Calculated properties

* Chevrel-phase SnMo6S8: r²SCAN+rVV10 K0 70 GPa [measured: bulk modulus = 84 GPa (high-pressure synchrotron powder diffraction)]
* Ba5CuC2O2 (Cm): r2SCAN meta-GGA (remark: the magnetic order is undecided) largest atomic magnetic moment 0.08 μB, magnetization 0.01 T, magnitude of the spin polarisation of the Fermi-level density of states 14 %
* ScAg3Sb2 (P-3m1): r²SCAN+rVV10 net magnetization 0.00 μB/atom
* MnFe3Al8 (No. 136), nonmagnetic calculation: r2SCAN meta-GGA modulus of rigidity 105 GPa, Young modulus 258 GPa
* MoTcP2 (No. 187): r2SCAN meta-GGA ΔEf -0.63 eV per atom
* BaCaZr2O6 (No. 44): r2SCAN meta-GGA D_calc 5.42 g/cm3, energy above the convex hull of competing phases 44 meV/atom, cohesive energy 6.81 eV per atom
* Li6Mn9Rh7O32 (No. 166), element: Li: r²SCAN+U average binding energy per Li atom 4.60 eV, average potential vs. Li metal for complete Li removal 4.60 V, volume change upon lithium uptake relative to the lithium-free structure 0.2 %, energy above competing phases after complete Li removal 163 meV/atom, maximum lattice strain upon complete lithium deintercalation 0.2 %
* LiNiO2 (No. 141): r²SCAN+U D_calc 4.86 g/cm3 [measured: LiNiO2 (R-3m): density = 4.78 g/cm³]
* Mn3Si2O10 (No. 58): r²SCAN+U calculated Eg 1.06 eV
* TiTa3N6 (Cmcm): r2SCAN meta-GGA D_calc 9.39 g/cm3, energy above the convex hull of competing phases 194 meV/atom, cohesive energy 6.94 eV per atom, N(EF) 0.14 per eV per atom
* Cu6In (No. 166): r2SCAN meta-GGA D_calc 8.87 g/cm3, energy above the convex hull of competing phases 17 meV/atom, cohesive energy 3.68 eV per atom, N(EF) 0.30 per eV per atom
* MgNi2Al (Fm-3m): DFT (PBEsol) K0 134 GPa
* Ba3Mn2As2Te2 (I4/mmm): HSE06 hybrid DFT net magnetization 0.00 μB/atom
* hexagonal Fe3Sn: r2SCAN meta-GGA D_calc 8.39 g/cm3, energy above the convex hull of competing phases 64 meV/atom, cohesive energy 4.25 eV per atom, N(EF) 0.56 per eV per atom
* IrO3F (No. 14): r²SCAN+rVV10 D_calc 7.06 g/cm3, energy above the convex hull of competing phases 40 meV/atom, cohesive energy 4.26 eV per atom, N(EF) 0.39 per eV per atom
* Ta2MnCoRu4 (P4/mmm): r2SCAN meta-GGA volume 14.5 Å³ per atom
* WCuSi2 (No. 12): r2SCAN meta-GGA volume 13.1 Å³ per atom
* NaSrSnRuO6 (No. 4): HSE06 hybrid DFT ΔEf -1.70 eV per atom
* RuCuZn2 (Cmcm), (010) surface: r2SCAN meta-GGA work function 4.67 eV
* Ce2ReOs3 (P63/mmc): r2SCAN meta-GGA volume 18.3 Å³ per atom
* CaScCF (No. 11): r2SCAN meta-GGA ΔEf -1.72 eV per atom
* Cd2Zn5Fe2S10 (No. 4): r²SCAN+rVV10 K0 52 GPa
* CaVO3 (No. 11): r2SCAN meta-GGA (remark: the magnetic order is undecided) largest atomic magnetic moment 0.73 μB, magnetization 0.16 T, energy change from FM to the most stable non-FM ordering 0.0 meV per magnetic atom
* TiVSi4 (P6422): r2SCAN meta-GGA net magnetization 0.00 μB/atom